We ran GW (G₀W₀@HSE06) on Cs₂AgAsTe₄ (space group #70) (start: HSE06) and found that its theoretical band-gap energy is 0.8 eV. When K₁₂Hg₂BiTe₅ (space group #166) is calculated with r2SCAN+rVV10, the theoretical band-gap energy is 1.5 eV. When α-GeSe (space group Pnma) is calculated with hybrid DFT (HSE06), the theoretical band-gap energy is 0.9 eV. Measurements on GeSe (Pnma) find a band gap of 1.14 eV (orthorhombic, single crystal). When CdSiTe₃ (space group #136) is calculated with G0W0 with spin-orbit coupling, the theoretical band-gap energy is 2.1 eV. We ran hybrid DFT (HSE06) on cubic ZIS (space group #227) and found that its theoretical band-gap energy is 2.4 eV. Experimentally, it has a band gap of 2.4 eV (spinel, 80 K, photoluminescence and resonant Raman). When Sr4Ce4O11(O2) (space group P1) is calculated with hybrid DFT (HSE06), the theoretical band-gap energy is 3.8 eV. When Y17Zr2N21 (space group Pmmm) is calculated with DFT (r2SCAN), the theoretical band-gap energy is 0.0 eV. When CaMg₃S₄ (space group #31) is calculated with hybrid DFT (HSE06), the theoretical band-gap energy is 4.3 eV. We ran hybrid DFT (HSE06) on TlBiO3 (space group R-3) and found that its theoretical band-gap energy is 1.8 eV. When Rh5Cu3Ga11 (space group R3m) is calculated with DFT (r2SCAN), the theoretical band-gap energy is 0.0 eV. We ran hybrid DFT (HSE06) on NaOH·H₂O (space group #2) and found that its theoretical band-gap energy is 6.2 eV. When NiZr₁₉Br₁₉ (space group #148) is calculated with hybrid DFT (HSE06), the theoretical band-gap energy is 0.0 eV. When SrLa2O4 (space group Pnma) is calculated with hybrid DFT (HSE06), the theoretical band-gap energy is 4.7 eV. We ran r2SCANh on KSn₂I₄Br (space group #63) and found that its theoretical band-gap energy is 1.9 eV. When Sn₂Ta₂O₇ (space group #13) is calculated with DFT (r2SCAN), the theoretical band-gap energy is 2.7 eV. We ran HSE06+D3 on WBSeS₂ (space group #160) and found that its theoretical band-gap energy is 1.3 eV. We ran HSEsol on Al₃₁Ge₂Sb₁₅As₁₆ (space group #1) and found that its theoretical band-gap energy is 1.3 eV. When GaAlN₂ (space group #156) is calculated with hybrid DFT (HSE06), the theoretical band-gap energy is 4.2 eV. We ran hybrid DFT (HSE06) on Hf₄As₈O₂₇ (space group #1) and found that its theoretical band-gap energy is 4.9 eV. When In5As3P2 (space group Imm2) is calculated with hybrid DFT (HSE06), the theoretical band-gap energy is 0.7 eV. When In5As3P2 (alloy, F-43m) is measured, the band gap is 0.79 eV (film, 77 K, photoluminescence). When NaSr₄SnSe₄ (space group #82) is calculated with hybrid DFT (HSE06), the theoretical band-gap energy is 1.7 eV. When AgZnSiO₂(BO₃) (space group #82) is calculated with hybrid DFT (HSE06), the theoretical band-gap energy is 3.8 eV. We ran hybrid DFT (HSE06) on Zr₈O₃N₂ (space group #12) and found that its theoretical band-gap energy is 0.0 eV. We ran hybrid DFT (HSE06) on Cs₂TaVN₄ (space group #82) and found that its theoretical band-gap energy is 2.1 eV. We ran hybrid DFT (HSE06) on Cs₂Rb₂BaSrTh₂O₈ (space group #28) and found that its theoretical band-gap energy is 4.7 eV. When AlB₁₂C₆N₁₀ (space group #38) is calculated with hybrid DFT (HSE06), the theoretical band-gap energy is 0.0 eV. We ran hybrid DFT (HSE06) on AlGeH₃CO₃ (space group #148) and found that its theoretical band-gap energy is 6.0 eV. We ran hybrid DFT (HSE06) on Ho₃Sc₂Ga₃O₁₂ (space group #230) (remark: 4f levels left out) and found that its theoretical band-gap energy is 5.5 eV. When half-Heusler PrNiBi is calculated with r2SCAN+rVV10 (remark: 4f levels left out), the theoretical band-gap energy is 0.4 eV. We ran DD-r2SCANH with spin-orbit coupling on Ba₆Sr₂₀MgO₂₆ (space group #107) and found that its theoretical band-gap energy is 2.4 eV. We ran hybrid DFT (HSE06) on Ag₃Mg₂TaO₆ (space group #12) and found that its theoretical band-gap energy is 2.9 eV. We ran G0W0 with spin-orbit coupling on W₂TeSe₃ (space group #187) and found that its theoretical band-gap energy is 0.8 eV.